Simulation summary

Calculations on Ag7Pb3 [C2/m] (at 5 GPa) with PBEsol yield an average volume per atom of 18.9 A^3/atom.
With PET-OMAD-S (machine-learned potential), we obtain for orthorhombic Ir-Ga compound IrGa [No. 62] a Voigt–Reuss–Hill shear modulus of 63.05 GPa, a modulus of elasticity (Hill average) of 170.8 GPa, a Poisson's ratio (Voigt–Reuss–Hill average) of 0.354, a longitudinal wave velocity of the polycrystalline aggregate of 4.352 km/s, a speed of sound (shear waves, polycrystal) of 2.069 km/s and an elastic-constant Debye temperature T_D of 282.4 K.
With r2SCAN, we obtain for La2Mo2C3 [C2/m] (+1.5% biaxial strain in the (100) plane) (remark: doubtful: the average over energy may be far from the value at the Fermi level itself, and can even change the other way) a DOS near E_F (about ±0.2 eV) of 0.390 states/eV per atom.
With HSE06+D3(BJ), we obtain for orthorhombic I2OTe [No. 59] a calculated band-gap energy of 1.78 eV.
Calculations on triclinic C16H10O4S10 [No. 2] (at 2 GPa) with TPSSh yield a calculated band-gap energy of 1.18 eV.
With PBEsol+SOC, we obtain for tetragonal AsPaSe [No. 129] (remark: doubtful) a magnetic moment per atom of 0.04 μ_B/atom.
With rVV10, we obtain for triclinic C6H10BrNPbS2 [No. 2] a bulk modulus B of 14 GPa.
With r2SCAN+D3(BJ), we obtain for Bi4Sb2S9 [Cm] an average volume per atom of 25.5 A^3/atom.
Calculations on tetragonal lutetium bismuth oxide Lu2BiO2 [No. 139] with PBEsol yield an elastic constant C33 of 123.7 GPa, an elastic constant C44 of 24.43 GPa, a Poisson's ratio (Voigt–Reuss–Hill average) of 0.293, a longitudinal wave velocity of the polycrystalline aggregate of 3.508 km/s, a speed of sound (shear waves, polycrystal) of 1.897 km/s and an elastic-constant Debye temperature T_D of 237.9 K.
Calculations on RuCo6 [C2/m] (+1% biaxial strain in the (100) plane, other dimensions held) with PBEsol yield a DOS near E_F (about ±0.2 eV) of 1.466 states/eV per atom, a DOS spin polarization near E_F of -29.83 %, a maximum local spin moment of 1.737 μB and an average in-plane stress (tensile positive) of 4.496 GPa.
With HSE06, we obtain for hexagonal Pt-Ni compound PtNi7 [No. 187] (+1.5% uniaxial strain along [11-20], other dimensions held) (remark: doubtful: the cell isn't fully relaxed) a calculated band-gap energy of 0.00 eV.
Calculations on tetragonal molybdenum chromium nickel nitride Mo2CrNiN [No. 123] with HSE06 (remark: doubtful: it includes the strain energy of another functional's geometry) yield an enthalpy of formation of 0.18 eV/atom.
Calculations on orthorhombic Mn-Fe-Pt-Ni compound MnFe3Pt3Ni [No. 25] with PBEsol yield an average volume per atom of 13.0 A^3/atom.
With HSE06, we obtain for SnTiMoSe6 [P3m1] (on the lattice of SnZrMoSe6) (remark: doubtful) a maximum local spin moment of 0.116 μB.
Calculations on orthorhombic Ti-Au-Ag compound Ti2AuAg [No. 25] with SCAN+rVV10 yield a DOS near E_F (about ±0.2 eV) of 0.783 states/eV per atom, an average electron speed at the Fermi level of 3.360 10⁵ m/s, a DOS spin polarization near E_F of 10.36 % and a maximum local spin moment of 0.887 μB.
With r2SCAN, we obtain for monoclinic magnesium vanadium fluoride MgVF6 [No. 12] (+1% biaxial strain in the (100) plane) a length of lattice vector a of 17.14 angstrom, a b-axis length of 5.501 angstrom, a unit-cell parameter c of 7.573 angstrom, a crystallographic density D_x of 2.936 g/cc, a mean NN distance of 1.825 angstrom and a smallest first-neighbour distance of fluorine of 1.758 angstrom.
Calculations on tetragonal barium platinum boride BaPt3B [No. 99] with PET-OMat-S (machine-learned potential) yield an enthalpy of formation of -0.45 eV/atom.
With LAK, we obtain for rhombohedral O12Sb6W [No. 148] (remark: doubtful: it includes the strain energy of another functional's geometry) an enthalpy of formation of -1.73 eV/atom.
Calculations on ilmenite-type O3SiZn (+1.2% uniaxial strain along [0001]) with HSE06 yield a length of lattice vector a of 4.740 angstrom, a unit-cell parameter c of 14.00 angstrom, a crystallographic density D_x of 5.174 g/cc, a mean NN distance of 1.814 angstrom, a smallest first-neighbour distance of silicon of 1.772 angstrom and a maximum distance from Si to its first-shell neighbors of 1.806 angstrom. In the lab, unstrained O3SiZn (ilmenite, R-3) shows a = 4.746, c = 13.757 Å and a density of 5.253 g/cm³ (X-ray density, powder X-ray diffraction).
Calculations on orthorhombic Pd-In compound Pd2In [No. 62] with PBEsol yield an enthalpy of formation of -0.54 eV/atom. In the lab, it shows a formation enthalpy of -0.6261 eV/atom (powder, 320 K, liquid-tin solution calorimetry).
With optB88-vdW, we obtain for PbZnTe2 [R3m] (-1% biaxial strain in the (0001) plane) a directionally averaged hole effective mass (harmonic mean) of 0.411 m_0.
With rev-vdW-DF2, we obtain for monoclinic scandium gallium chloride ScGaCl6 [No. 5] an effective mass of electrons of 1.26 m_0.
With r2SCAN, we obtain for C49 Si2Zr (+2.25% uniaxial strain along [100], other dimensions held) (remark: doubtful: the k-mesh, or the interpolation on it, may be too coarse) a DOS near E_F (about ±0.2 eV) of 0.256 states/eV per atom.
Calculations on Cu2Sc2Se2TeS [P1] with r2SCAN0 yield a calculated direct band gap of 2.175 eV.
With HSE06, we obtain for AlGaN2 [P3m1] (+2.4% uniaxial strain along [11-20], other dimensions held) a calculated band-gap energy of 3.57 eV.
With r2SCAN, we obtain for trigonal HfO6SrTe [No. 149] a bulk modulus B of 99 GPa.
Calculations on monoclinic BrILa2O [No. 12] with r2SCAN+D3(BJ) yield an enthalpy of formation of -2.50 eV/atom.
With PBEsol, we obtain for CaSiS3 [Pm-3m] a bulk modulus B of 79 GPa.
With PBEsol, we obtain for cubic Co-Ga compound Co3Ga [No. 225] an elastic-constant Debye temperature T_D of 409.8 K.
With r2SCAN, we obtain for MnPt4Zn3 [Pmmm] an average volume per atom of 14.3 A^3/atom.
With HSE06, we obtain for tetragonal potassium uranium oxide K2UO4 [No. 139] (+1% biaxial strain in the (100) plane) a calculated band-gap energy of 3.92 eV.
With MS-PBEl, we obtain for tetragonal lead tin zinc selenide PbSnZnSe3 [No. 107] an enthalpy of formation of -0.34 eV/atom.